Computed values

Mo₄AuGeC₂ [No. 187] / MACE-MPA-0 (machine-learned potential) / modulus of rigidity (Hill average) 68.34 GPa / Young's modulus (Voigt–Reuss–Hill average) 182.7 GPa / elastic modulus C11 275.0 GPa / elastic modulus C12 130.2 GPa / elastic modulus C13 153.1 GPa / elastic modulus C33 257.8 GPa
PbZnSe2 [I-42d] / DFT-PBEsol / V/N 25.5 Å³/atom
HfCo3 [Pm-3m] / DFT-r2SCAN / magnetic moment 0.69 μB per atom; vs experiment: HfCo3 (C15, Fd-3m): saturation moment per atom = 0.09 μB
RhTeBr [No. 156] / vdW-DF (remark: without LO-TO splitting) / ω_max(Γ) 222 1/cm
Pb3Cd2Se5 [R-3m] / MACE-MPA-0 (machine-learned potential) / V/N 27.4 Å³/atom
SiH₃BrClF [No. 62] / rVV10 (remark: doubtful) / harmonic mean of the directional hole effective masses 3.147 m₀
K₂TlNbO₄ [No. 121] / evGW@r2SCAN / calculated minimum vertical band gap 5.906 eV
PbVO3 [P21/m], spins ferromagnetic / DFT-PBEsol / V/N 14.7 Å³/atom; vs experiment: PbVO3 (P4mm): volume = 13.45 Å³/atom (90 K, diffraction)
NbIr₂ [No. 227] / DFT-PBEsol / V/N 15.7 Å³/atom
C₁₇H₁₃F₃O₅S [No. 2] / rVV10 / maximum distance from S to its first-shell neighbors 1.612 Å
LuCu₆N₈ [No. 225], on the lattice of LuCu6O8 / DFT-r2SCAN / incompressibility 135 GPa
CdIn₂SiO₆ [No. 146], +4.5% uniaxial strain along [0001], other dimensions held / DFT-PBEsol (remark: doubtful) / harmonic mean of the directional hole effective masses 2.344 m₀
Au₂AlAsSe₄ [No. 82] / PET-OMat-S (machine-learned potential) / ΔHf -0.18 eV atom⁻¹
C₆H₆O₇ [No. 19], at 2 GPa / rVV10 / V/N 8.6 Å³/atom; vs experiment: C6H6O7 (P212121) at ambient pressure: volume = 9.64 Å³/atom (292 K, diffraction)
simple cubic Bi / DFT-r2SCAN / V/N 34.5 Å³/atom; vs experiment: Bi (R-3m): volume = 35.38 Å³/atom (diffraction)
CuSiP₂ [No. 122], -1.2% uniaxial strain along [100] / SG4 / V/N 17.4 Å³/atom
Y₂FeAu [No. 123], -0.75% biaxial strain in the (001) plane / DFT-PBEsol (remark: doubtful) / magnetic moment 0.08 μB per atom
Sr2Ca2AsBiO [I4mm] / PBE0-1/3 / calculated minimum vertical band gap 2.775 eV / optical transition energy (median) 5.831 eV
C₆H₁₀N₂₂O₄ [No. 2], at 3 GPa / PET-OMAD-S+D3(BJ) (machine-learned potential) / lowest ω_opt(Γ) (< 0 if imaginary) 21.84 1/cm
MnPt₂Al [No. 65] / WC (remark: not the ground state) / mean density of states in a window of roughly ±0.2 eV centred on EF 0.429 states/eV per atom / Fermi-surface average of vF 4.452 10⁵ m/s / spin polarisation of the electronic states near the Fermi level -13.84 % / maximum site-projected spin moment 3.560 μB
BaSr2CaMg4Co4Ge8 [I4/mmm] / MACE-MPA-0 (machine-learned potential) / lowest ω_opt(Γ) (< 0 if imaginary) -101.9 1/cm
MnNi₅Ga₄ [No. 123], at 5 GPa / SOGGA / V/N 11.4 Å³/atom
Mn4FePtPd4 [P4mm], on the lattice of Mn4FePtNi4 / AM05 / mean density of states in a window of roughly ±0.2 eV centred on EF 0.718 states/eV per atom / spin polarisation of the electronic states near the Fermi level -18.84 % / maximum site-projected spin moment 3.668 μB
Nb₄AgAlC₂ [No. 187] / optB88-vdW (remark: doubtful: it includes the strain energy of another functional's geometry) / ΔHf -0.43 eV atom⁻¹